DFT results

Compound & Symmetry & Case & Method & Remark & Result & experimental value \\
\hline
C$_{10}$H$_{24}$Cu$_{2}$N$_{4}$O$_{8}$ & P$\bar{1}$, no. 2 & under 2 GPa pressure & rVV10 & not the ground state; doubtful: two programs disagree under rVV10 & average electron effective mass 3.01 m₀ & - \\
L12 Ni$_{3}$Sn & - & -1.2% strain applied along the [001] axis & HSE06 & - & calculated band gap 0.00 eV & unstrained Ni3Sn (P63/mmc): band gap = 0 eV (metallic, no gap) \\
CoGa$_{2}$S$_{4}$ (cobalt thiogallate) & P$\bar{3}$m1, no. 164 & - & HSE06 & - & magnetic moment per atom 0.14 μB/atom & - \\
copper aluminate spinel & - & -1% strain applied along the [001] axis & HSE06 & - & magnetic moment per atom 0.14 μB/atom & - \\
NiPd$_{5}$ & P$\bar{6}$2m, no. 189 & - & HSEsol & doubtful: the run may have ended in a false, metastable or unconverged electronic or spin state & density of electronic states g(E) within roughly 0.2 eV on either side of the Fermi level 0.616 states/eV per atom; spin polarization near the Fermi level -67.23 % & - \\
MoO$_{12}$W$_{3}$ & I4mm, no. 107 & under 9 GPa pressure & PBEsol & - & V/N 13.3 Å³ per atom & - \\
CdSSe$_{2}$Te$_{3}$Zn$_{5}$ & Pm, no. 6 & with the lattice vectors of MgZn$_{5}$STe$_{3}$Se$_{2}$ & PBEsol & - & average electron effective mass 0.09 m₀ & - \\
CoCuNi & P3m1, no. 156 & - & PBEsol & - & density of electronic states g(E) within roughly 0.2 eV on either side of the Fermi level 1.059 states/eV per atom; mean Fermi speed 3.004 10⁵ m/s; spin polarization near the Fermi level -67.24 %; maximum local spin moment 1.570 Bohr magnetons; E$_{MAE}$ (easy axis > 0) 0.032 meV atom⁻¹; magneto-crystalline anisotropy energy (MAE) per volume (positive values favour an easy axis) 0.476 MJ/m³ & - \\